Simulation summary

| formula | symmetry | case | method | volume [Å³/atom] | measured |
|---|---|---|---|---|---|
| lead hafnate | C2/m, no. 12 | - | N12 | 15 | PbHfO3 (Pbam): volume 14.12 Å³/atom (diffraction) |
| MgCd3S2Te2 | P3m1, no. 156 | - | MACE-MPA-0 (machine-learned potential) | 31 | - |
| galena (lead sulphide) | Fm-3m, no. 225 | - | SCAN+rVV10 | 26 | volume 26.15 Å³/atom (diffraction) |
| SrGeSe2 | Cm, no. 8 | - | r²SCAN0 | 28 | - |
| Cd2MgS3 | P63mc, no. 186 | - | r²SCAN+D4 | 24 | - |
| Sr3CaBr8 | I4/mmm | +3% uniaxial strain along [001] | DFT-r2SCAN | 34 | - |
| aluminum thiophosphate | I-4, no. 82 | +0.5% biaxial strain parallel to (001) | DFT (LDA) | 21 | unstrained AlPS4 (P222): volume 23.99 Å³/atom (diffraction) |
| antiperovskite Sc3InN | Pm-3m | -2.4% uniaxial strain along [110] | DFT-PBEsol | 17 | unstrained Sc3InN (Pm-3m): volume 17.60 Å³/atom (diffraction) |